[mBJ] orthorhombic ZnAs, at 8 GPa (remark: doubtful): calculated minimum direct band gap = 1.627 eV
[HSE06] rhombohedral MgPb5ZnTe7 (space group R3m), on the lattice of MgCd5ZnTe7: calculated electronic band gap = 0.59 eV
[PBEsol] Be3CdZn3Se7 (space group R3m): electron effective mass = 0.16 m_0
[PBEsol] tetragonal BaMgTl3 (space group I-4m2): formation enthalpy = -0.28 eV per atom
[r2SCAN+D3(BJ)-ATM] monoclinic ScSb2S4Br (space group C2/m): average high-frequency dielectric constant = 8.243, n_∞ (orientational average) = 2.871
[PBEsol] hexagonal LaIr (space group P6_3/mmc): lattice constant a = 4.435 Å, unit-cell parameter c = 5.698 Å, density = 11.33 g cm⁻³, average nearest-neighbor distance = 2.890 Å
[HSE06] tetragonal MoIr (space group P4/mmm) (remark: without LO-TO splitting): highest phonon wavenumber at q = 0 (without LO–TO splitting) = 165 cm⁻¹
[PBEsol] PbBiVO5 (space group P-1), at 5 GPa: volume = 14.0 Å³/atom
[WC+SOC] tetragonal Zn2ScSn (space group P4/mmm): DOS within ~0.2 eV of E_F = 0.299 states/eV per atom, Fermi-surface average of v_F = 8.105 10⁵ m/s
[HSE06] monoclinic Li2LaYTe4 (space group P2/m): calculated electronic band gap = 1.65 eV
[PBEsol+DMFT] tetragonal V2Ru3 (space group I4/mmm): largest screened d-shell local moment in the paramagnetic phase = 0.143 μ_B, largest instantaneous d-shell magnetic moment = 1.774 μ_B, mass enhancement m*/m = 1.223
[PET-OMAD-S (machine-learned potential)] tetragonal Ag2ZnSnS4 (space group I-42m), +0.5% biaxial strain in the (001) plane: volume = 22.3 Å³/atom
[rigid-ion Morse (force field)] CaZn4O5 (space group C2/m) (remark: without LO-TO splitting): highest phonon wavenumber at q = 0 (without LO–TO splitting) = 686 cm⁻¹
[r2SCAN] orthorhombic BaCaCdO3 (space group Cmcm) (remark: doubtful: two programs disagree under PBEsol): average nearest-neighbor distance = 2.244 Å, lattice parameter b = 12.64 Å
[TASK] NaTl2GaF6 (space group P-3m1) (remark: doubtful): electron effective mass = 1.19 m_0
[GLLB-SC] tetragonal Ga3P2Sb (space group I-4m2), at 1.5 GPa: calculated minimum direct band gap = 1.046 eV; vs experiment: Ga3P2Sb (alloy, F-43m): band gap 1.65 eV (film)